Computed values

compound, space group, theory, remark, mean atomic volume [Å3/atom], experimental value
tetragonal Zn₄Lu, "I4/mmm, tetragonal", r2SCAN meta-GGA, -, 16.5, -
orthorhombic niobium monophosphide, "Pnma, orthorhombic", rev-vdW-DF2, -, 15.2, -
tetragonal Cr₄ScC₄, "I4/m, tetragonal", r2SCAN meta-GGA, -, 10.3, -
fcc Ir, Fm-3m, GGA-PBEsol, -, 14.0, volume 14.15 Å³/atom (diffraction)
cubic Co₂Ta, "Fd3̄m, cubic", r2SCAN meta-GGA, doubtful, 12.8, volume 12.59 Å³/atom (diffraction)
monoclinic WZrS₄, "P2/m, monoclinic", vdW-DF-cx, -, 19.0, -
monoclinic Al₅P₂As₂Sb, "C2, monoclinic", MACE-MPA-0 (machine-learned potential), -, 23.2, -
InAl3As3P, Amm2, revTPSS, -, 23.6, -
CsSnBiBr6, P312, GGA-PBEsol, -, 42.8, -
Hf2ZrW3N6, P-62m, r2SCAN meta-GGA, -, 11.0, -
monoclinic ZrTaCr₂C₄, "P2/m, monoclinic", GGA-PBEsol, not the ground state, 10.1, -
2H-tantalum disulphide, "P6₃/mmc, hexagonal", DFT-LDA, -, 17.9, volume 19.18 Å³/atom (diffraction)